orthorhombic HfO8Zr3 [Pmm2, #25], uniaxially strained by +2% along [001] | r2SCAN meta-GGA | theoretical E_gap: 4.75 eV
orthorhombic Pb4SSeTe2 [Pmm2, #25], ε_biax = -0.8% in the (001) plane | optB86b-vdW | theoretical E_gap: 0.42 eV
cubic F6K2Si [Fm-3m, #225], ε_biax = +0.5% in the (111) plane | GLLB-SC | theoretical E_gap: 14.02 eV; vs experimental value: unstrained F6K2Si (Fm-3m): optical gap = 9.6 eV (powder, 7.3 K, exciton peak in synchrotron VUV luminescence excitation spectrum)
trigonal Co2CuIn [P3m1, #156] | RPBE | theoretical E_gap: 0.00 eV
orthorhombic AlB3N4 [Imm2, #44] | DFT-LDA | theoretical E_gap: 2.88 eV
monoclinic CuP2 [P2_1/c, #14] | HSE06+D3(BJ) | theoretical E_gap: 1.45 eV; vs experimental value: band gap = 1.51 eV (optical absorption edge at room temperature)
Tl2LaLuS4 [C2/m], on the lattice of Cs2LaLuS4 | HSE06@PBE | theoretical E_gap: 2.68 eV
Cs [Fm-3m] | rSCAN | theoretical E_gap: 0.00 eV; vs experimental value: Cs (bcc, Im-3m): band gap = 0 eV (a metal, no gap)
tetragonal S2Zr [I4_1/amd, #141] | r2SCAN meta-GGA | theoretical E_gap: 0.50 eV; vs experimental value: S2Zr (P-3m1): band gap = 1.82 eV
Ag3SbO3 [R3c] | HSE06@PBE | theoretical E_gap: 2.88 eV
tetragonal O2Zr [P4_2/nmc, #137], uniaxially strained by -1% along [100] | HSE06@PBE | theoretical E_gap: 6.08 eV; vs experimental value: unstrained O2Zr (tetragonal, P42/nmc): band gap = 5.8 eV
tetragonal Mo2NbO10Ru [P4mm, #99] | LAK | theoretical E_gap: 0.00 eV
GeSb2SeTe3, 2D slab, +2% uniaxial strain along the shortest lattice vector, other dimensions fixed | PBE0@PBE | theoretical E_gap: 1.49 eV
trigonal Al2C4Cr3Ti3 [P-3m1, #164], in the unit cell of Ti3Ta3Al2C4 | DFT (PBEsol) | theoretical E_gap: 0.00 eV
tetragonal C2N3Zr5 [I4/mmm, #139] | DFT (PBE) | theoretical E_gap: 0.00 eV
tetragonal Al2BiLaO6 [I-42m, #121] | HSEsol | theoretical E_gap: 3.55 eV